At the PET-MAD-S 1.6 (machine-learned potential) level, trigonal Nb₅MoC₃B₃ (space group P3m1) shows a shear modulus (Hill average) of 97.33 GPa, a Young's modulus (Hill average) of 263.7 GPa, an elastic constant C11 of 442.9 GPa, an elastic constant C12 of 205.9 GPa, an elastic constant C13 of 271.7 GPa and an elastic constant C33 of 338.6 GPa. According to MACE-MPA-0 (machine-learned potential), Zr3Si3N8 (space group C2) has a shear modulus (Hill average) of 57.86 GPa, a Young's modulus (Hill average) of 152.7 GPa, a Poisson's ratio (Hill average) of 0.320, a longitudinal speed of sound in a polycrystal of 6.904 km/s, a transverse speed of sound in a polycrystal of 3.554 km/s and an elastic Debye temperature of 515.1 K. According to PET-MAD-S 1.6 (machine-learned potential), rhombohedral ordered Ge₀.₉Sn₀.₁ (space group R3m) has a shear modulus (Hill average) of 32.40 GPa, a Young's modulus (Hill average) of 81.71 GPa, an elastic constant C11 of 102.6 GPa, an elastic constant C12 of 35.87 GPa, an elastic constant C13 of 30.27 GPa and an elastic constant C33 of 114.5 GPa. At the MACE-MPA-0 (machine-learned potential) level, monoclinic Al₂TaNbO₈ (space group C2) (remark: doubtful) shows a shear modulus (Hill average) of 55.86 GPa, a Young's modulus (Hill average) of 153.0 GPa, a Poisson's ratio (Hill average) of 0.370, a longitudinal speed of sound in a polycrystal of 6.556 km/s, a transverse speed of sound in a polycrystal of 2.980 km/s and an elastic Debye temperature of 463.8 K. At the MACE-MPA-0+D3(BJ) (machine-learned potential) level, monoclinic InScAl₂S₆ (space group Cm) shows a shear modulus (Hill average) of 25.44 GPa, a Young's modulus (Hill average) of 67.04 GPa, a Poisson's ratio (Hill average) of 0.317, a longitudinal speed of sound in a polycrystal of 5.366 km/s, a transverse speed of sound in a polycrystal of 2.775 km/s and an elastic Debye temperature of 338.4 K. According to DFT (PBEsol), rhombohedral YSc₂AlN₄ (space group R-3m) has a shear modulus (Hill average) of 133.6 GPa, a Young's modulus (Hill average) of 329.3 GPa, an elastic constant C11 of 383.3 GPa, an elastic constant C12 of 127.1 GPa, an elastic constant C13 of 98.16 GPa and an elastic constant C33 of 433.6 GPa. At the SevenNet-l3i5 (machine-learned potential) level, monoclinic ordered Hf₁.₅Zr₀.₅N (space group Cc) shows a shear modulus (Hill average) of 57.11 GPa, a Young's modulus (Hill average) of 154.6 GPa, a highest zone-centre vibration of the computed cell of 515.4 cm⁻¹ and an energy relative to the Amm2 order of 1.241 meV/atom. At the DFT (PBEsol) level, PbBrI (space group F-43m) (at 4 GPa) shows a shear modulus (Hill average) of 6.78 GPa, a Young's modulus (Hill average) of 19.47 GPa, an elastic constant C11 of 85.52 GPa, an elastic constant C12 of 33.53 GPa and an elastic constant C44 of 1.43 GPa. At the DFT (PBE) level, tetragonal Zr₂N₂O (space group I4/mmm) shows a shear modulus (Hill average) of 39.24 GPa, a Young's modulus (Hill average) of 108.2 GPa, a highest zone-centre vibration of the computed cell of 803.8 cm⁻¹, a Poisson's ratio (Hill average) of 0.379, a longitudinal speed of sound in a polycrystal of 6.938 km/s and a transverse speed of sound in a polycrystal of 3.060 km/s. According to MACE-MPA-0 (machine-learned potential), orthorhombic MnFeNi₂ (space group Pmmm) has a shear modulus (Hill average) of 89.03 GPa, a Young's modulus (Hill average) of 223.8 GPa, a Poisson's ratio (Hill average) of 0.257, a longitudinal speed of sound in a polycrystal of 5.764 km/s, a transverse speed of sound in a polycrystal of 3.298 km/s and an elastic Debye temperature of 482.3 K. According to SevenNet-l3i5 (machine-learned potential), rhombohedral CuAgBr₂ (space group R3m) has a shear modulus (Hill average) of 5.58 GPa, a Young's modulus (Hill average) of 15.79 GPa, an elastic constant C11 of 38.88 GPa, an elastic constant C12 of 25.61 GPa, an elastic constant C13 of 25.44 GPa and an elastic constant C33 of 52.74 GPa. At the PET-OMat-S (machine-learned potential) level, WC-type vanadium nitride (space group P-6m2) shows a shear modulus (Hill average) of 258.6 GPa, a Young's modulus (Hill average) of 621.5 GPa, an elastic constant C11 of 680.9 GPa, an elastic constant C12 of 155.0 GPa, an elastic constant C13 of 147.8 GPa and an elastic constant C33 of 884.0 GPa. Experimentally, VN (NaCl type, Fm-3m) has a shear modulus of 142 GPa. Experimentally, VN (cubic, Fm-3m) has a Young's modulus of 380 GPa (298 K). According to PET-OMAD-S (machine-learned potential), cubic ordered MgTe₀.₂₅Se₀.₇₅ (space group P-43m) has a shear modulus (Hill average) of 10.90 GPa, a Young's modulus (Hill average) of 30.11 GPa, an elastic constant C11 of 50.36 GPa, an elastic constant C12 of 38.19 GPa, an elastic constant C44 of 16.09 GPa and a Poisson's ratio (Hill average) of 0.381. According to PET-OMat-S (machine-learned potential), Ti3NbNi2Al6 (space group P2/m) has a shear modulus (Hill average) of 56.36 GPa and a Young's modulus (Hill average) of 147.2 GPa. According to EAM (force field), monoclinic CuAl₃ (space group C2/m) has a shear modulus (Hill average) of 62.54 GPa, a Young's modulus (Hill average) of 164.8 GPa, a Poisson's ratio (Hill average) of 0.318, a longitudinal speed of sound in a polycrystal of 7.405 km/s, a transverse speed of sound in a polycrystal of 3.828 km/s and an elastic Debye temperature of 528.7 K. At the MEAM (force field) level, MnFe2Ni3 (space group P4/mmm) shows a shear modulus (Hill average) of 68.02 GPa, a Young's modulus (Hill average) of 180.4 GPa, an elastic constant C11 of 315.9 GPa, an elastic constant C12 of 84.18 GPa, an elastic constant C13 of 114.9 GPa and an elastic constant C33 of 296.2 GPa. According to EAM (force field), Fe4Co5Pt (space group Cmmm) has a shear modulus (Hill average) of 67.89 GPa and a Young's modulus (Hill average) of 182.7 GPa. At the SevenNet-l3i5+D3(BJ) (machine-learned potential) level, rhombohedral InBNP (space group R3m) shows a shear modulus (Hill average) of 36.12 GPa, a Young's modulus (Hill average) of 100.3 GPa, an elastic constant C11 of 233.0 GPa, an elastic constant C12 of 143.6 GPa, an elastic constant C13 of 86.87 GPa and an elastic constant C33 of 251.6 GPa. At the PET-MAD-S 1.6 (machine-learned potential) level, hexagonal Y₅Si₃Ge (space group P6₃/mcm) shows a shear modulus (Hill average) of 42.09 GPa, a Young's modulus (Hill average) of 103.3 GPa, an elastic constant C11 of 136.4 GPa, an elastic constant C12 of 49.67 GPa, an elastic constant C13 of 30.29 GPa and an elastic constant C33 of 91.08 GPa. According to MACE-MPA-0 (machine-learned potential), trigonal Co₃Ni₄Al₄ (space group P3m1) has a shear modulus (Hill average) of 54.31 GPa, a Young's modulus (Hill average) of 146.4 GPa, an elastic constant C11 of 261.6 GPa, an elastic constant C12 of 141.3 GPa, an elastic constant C13 of 86.07 GPa and an elastic constant C33 of 290.3 GPa. At the MACE-MPA-0 (machine-learned potential) level, tetragonal ordered Ga₀.₅Al₀.₅P (space group P-4m2) (at the lattice parameters of GaAlAs₂) shows a shear modulus (Hill average) of 39.69 GPa, a Young's modulus (Hill average) of 94.30 GPa, an elastic constant C11 of 108.9 GPa, an elastic constant C12 of 12.49 GPa, an elastic constant C13 of 29.62 GPa and an elastic constant C33 of 92.14 GPa. According to DFT (PBEsol), trigonal ScY₂N₃ (space group P-3m1) (at the lattice parameters of GdY₂N₃) has a shear modulus (Hill average) of 102.0 GPa, a Young's modulus (Hill average) of 239.1 GPa, an elastic constant C11 of 269.0 GPa, an elastic constant C12 of 57.85 GPa, an elastic constant C13 of 35.95 GPa and an elastic constant C33 of 294.9 GPa. According to PET-OMat-S (machine-learned potential), tetragonal FeMnNi (space group I4mm) (remark: not the ground state) has a shear modulus (Hill average) of 66.77 GPa, a Young's modulus (Hill average) of 164.0 GPa, an elastic constant C11 of 239.4 GPa, an elastic constant C12 of -4.98 GPa, an elastic constant C13 of 65.15 GPa and an elastic constant C33 of 176.2 GPa. Measurements on FeMnNi (alloy, Fm-3m) find a shear modulus of 76.1 GPa (293 K). According to SevenNet-0 (machine-learned potential), HfTi3NbN5 (space group R3m) has a shear modulus (Hill average) of 101.1 GPa, a Young's modulus (Hill average) of 268.9 GPa, an elastic constant C11 of 397.6 GPa, an elastic constant C12 of 178.8 GPa, an elastic constant C13 of 222.8 GPa and an elastic constant C33 of 330.4 GPa.